DFT results

When FeSi₂O₆ (space group C2, #5) is calculated with r²SCAN+U, the G-modulus is 23 GPa and the E is 55 GPa.
We ran G0W0@HSE06 with spin-orbit coupling on NaCdBi (space group Pnma, #62) (start: HSE06) and found that its G0W0 class margin is 1.01 eV, its E_inv (G0W0, negative for inverted bands) is -1.01 eV and its lasting inversion energy from one-shot GW is -1.01 eV.
We ran HSE06 on Tm₃ScS₆ (space group Ia3̄, #206) (remark: 4f levels left out) and found that its calculated band gap is 3.1 eV.
We ran r2SCAN on Mg₃Sc₂Si₃O₁₂ (space group Ia3̄d, #230) and found that its r2SCAN-calculated ε_inf is 3.26.
When SrTe (space group Cmcm, #63) is calculated with HSE06, the calculated minimum direct band gap is 2.07 eV. Experiment gives SrTe (Fm-3m) a smallest direct gap of 3.6 eV (optical spectroscopy).
We ran r2SCAN on Ti₂RuSi (space group F4̄3m, #216) and found that its maximum local moment m_max is 1.16 Bohr magnetons, its magnetization is 0.41 T, its Fermi-level spin polarization magnitude is 100 % and its energy by which FM order is favored over the best competing order is 138 meV per magnetic atom.
We ran r2SCAN on ErHfZnSi2 (space group P4/nmm) (remark: 4f levels left out) and found that its calculated band gap is 0.0 eV.
When Al2HfN3 (space group Cmc21) is calculated with r2SCAN, the mean atomic volume is 11 Å^3/atom.